r²SCAN run on CdZnTe2 [R3m] finished: volume per atom = 32 A^3/atom
GGA-PBE run on ordered CoSi0.25Ge0.75 [R3], (0001)-plane biaxial strain: +1% finished: volume per atom = 12 A^3/atom
GGA-PBE run on ordered Hf0.25Ti0.75Ge0.5Si1.5 [P2], at 12 GPa finished: volume per atom = 14 A^3/atom
SevenNet-0 (machine-learned potential) run on ordered SnS0.5Se0.5Te [C2/m] finished: volume per atom = 30 A^3/atom
GGA-PBEsol run on NaCl, uniaxial [111] strain of -3% finished: volume per atom = 22 A^3/atom; vs measured: unstrained NaCl (Fm-3m): volume 22.43 Å³/atom (diffraction)
DFT-LDA run on fluorite-type CoSi2 [Fm-3m], -0.5% biaxial strain in the (001) plane finished: volume per atom = 12 A^3/atom; vs measured: unstrained CoSi2 (Fm-3m): volume 12.87 Å³/atom (diffraction)
GGA-PBEsol run on Li2RhScO4 [P-3m1] finished: volume per atom = 12 A^3/atom
MACE-MPA-0 (machine-learned potential) run on ordered W0.125Mo0.875N [P-6m2] finished: volume per atom = 10 A^3/atom